Simulation summary

Within hybrid DFT (HSE06), BiIn3S6 in P21/m, #11 is found to have a computed smallest direct gap of 2.443 eV and a hole mass (harmonic mean over directions) of 2.931 m_e.
MnFe4Ge3 in Im-3m, #229 was studied in rVV10, where its bulk modulus equals 198 GPa.
BiSbSe2Te in R3m, #160 was studied in r2SCAN+D3(BJ), where its lattice constant a equals 4.174 Å, its lattice constant c equals 29.61 Å, its density equals 6.873 g/cm³, its mean distance to the nearest neighbour equals 2.900 Å and its mean spacing of the layers equals 9.870 Å. In the lab, BiSbSe2Te (R3m) shows a = 4.16, c = 29.41 Å (powder XRD of crushed crystals).
211 MAX phase Nb2AlC was studied in rev-vdW-DF2, where its density of states within about 0.4 eV of the Fermi level equals 0.362 states/eV per atom.
A Co substitutional on Ni in MnNi2Zn in Fm-3m, #225 (1-in-16 replacement) was studied in DFT (PBEsol), where its substitution energy equals 0.14 eV.
Within hybrid DFT (HSE06), Pt5Se2S2 in Pc, #7 (remark: doubtful: it includes the strain energy of another functional's geometry) is found to have an energy of mixing from Pt5Se4 and Pt5S4 in the P21/c structure of 5.921 meV/atom.
Within r2SCAN+SOC, HfTa4C5 in I4/m, #87 is found to have a density of states within about 0.2 eV of the Fermi level of 0.276 states/eV per atom.
Within hybrid DFT (HSE06), an As substitutional on Se (next to 2 Pb and 4 Sn) in PbSnSe2 in P-1, #2 (1-in-12 replacement) is found to have a computed gap between filled and empty levels of 0.000 eV.
Within DFT (r2SCAN), Zr8Cr2FePt in C222 is found to have a magnetic moment of 0.27 μB per atom.
Within hybrid DFT (HSE06), Ag4Al3GaS8 in C2, #5 is found to have a density of 4.059 g/cm³, a mean distance to the nearest neighbour of 2.339 Å, a lattice constant a of 8.124 Å, a lattice constant b of 10.40 Å, a lattice constant c of 8.123 Å and a β of the conventional cell of 90.01 °.
Within DFT (PBEsol), a neutral N vacancy defect (site 3 of 3) in SrLa2P2N6 in P-1, #2 (supercell of 33 atoms) is found to have a net spin moment of the cell of 1 μB and a largest spin moment on one atom of 0.114 μB.
Within HSE12, V4Rh5 in I4/mmm, #139 is found to have a density of states within about 0.2 eV of the Fermi level of 0.680 states/eV per atom.
Within r2SCAN+SOC, a Sr substitutional on Y (site 2 of 3) in LaY5N6 in C2/m, #12 (1-in-20 replacement) is found to have a substitution energy of 3.41 eV.
Within DFT (PBEsol), the (100) surface of YSc2N3 in P21/m (11.3 Å film) is found to have a computed smallest direct gap of 0.393 eV.
Within hybrid DFT (HSE06), MgLaZnIn in F-43m, #216 is found to have a computed band gap of 0.00 eV.
Within DFT (PBEsol), the (10-10) Pt2PdTe6 surface in P-31m, #162 (12.1 Å thick) is found to have a density of states within about 0.2 eV of the Fermi level of 0.486 states/eV per atom.
A neutral B interstitial in TaNb6C3N4 in Cm (42-atom cell) was studied in vdW-DF, where its density of states within about 0.4 eV of the Fermi level equals 0.370 states/eV per atom.
A neutral Ti vacancy defect (site 3 of 5) in HfTi5V2N4 in Pm, #6 (36-atom cell, chemical potentials of the pure elements) was studied in r2SCAN+SOC, where its formation energy equals 3.79 eV.
the (11-20) HfNbWC3 surface in P3m1, #156 (4.7 Å thick) was studied in DFT (r2SCAN), where its work function equals 3.96 eV.
Within HSEsol, the (010) Pd8AgZn2 surface in Immm, #71 (10.3 Å thick) is found to have a work function of 4.97 eV.
Within DFT (r2SCAN), a neutral Zr vacancy (17-fold site) in Zr5Si3N in P-31m (54-atom cell) (remark: doubtful: a label or description may not fit the structure that was computed) is found to have a mean outward shift of the defect site's first shell of neighbours of 0.164 Å.
Within DFT (PBEsol), the (001) surface of GdRu4Sn6 in I-42m (9.8 Å film) is found to have a work function of 4.71 eV.
the (010) BaS2 surface in C2/c, #15 (7.0 Å thick) was studied in DFT (PBEsol), where its mean distance to the nearest neighbour equals 2.420 Å, its distance between the film's outermost nuclei equals 5.516 Å and its shortest distance between two atoms equals 2.084 Å.
InSbTe3 in P2/m, #10 was studied in r2SCAN+D3(BJ), where its volume equals 31.9 Å³ per atom.
Ru substituting for Nb in D022 NbAl3 in I4/mmm (1 in 9) was studied in DFT (r2SCAN), where its lattice constant a equals 3.829 Å, its lattice constant c equals 8.490 Å, its mean distance from the doped site to its 12 nearest neighbours equals 2.784 Å and its change in volume per atom equals -0.962 %.
Within HISS, the (11-20) CsKCd2Sb2 surface in P-3m1, #164 (9.6 Å thick) is found to have an ionization energy of 4.16 eV.
Within DFT (r2SCAN), the (100) Ta2SnSe4 surface in Imm2, #44 (6.8 Å thick) is found to have a work function of 4.38 eV.
A neutral Ca vacancy defect (7-fold site) in Ca5Bi3O12 in P-62m, #189 (supercell of 40 atoms) was studied in DFT-LDA, where its density of states within about 0.4 eV of the Fermi level equals 0.038 states/eV per atom.
Within WC, the (010) surface of NbRuP in Pnma (7.4 Å film) (remark: doubtful: it includes the strain energy of another functional's geometry) is found to have a surface energy of 2.97 J/m².
Within vdW-DF2, a Ge substitutional on C (site 2 of 3) in NbSi4C5 in I-4m2, #119 (1-in-25 replacement) is found to have a density of states within about 0.4 eV of the Fermi level of 0.303 states/eV per atom.
Ni3Ga2Al in P4/mmm was studied in DFT (r2SCAN), where its volume equals 11.9 Å³ per atom.
Within hybrid DFT (HSE06), Ta7BiGa4C4 in Cm, #8 (small pair separation) (remark: doubtful: it includes the strain energy of another functional's geometry) is found to have an interaction energy of the pair (negative for attraction) of -1.710 eV.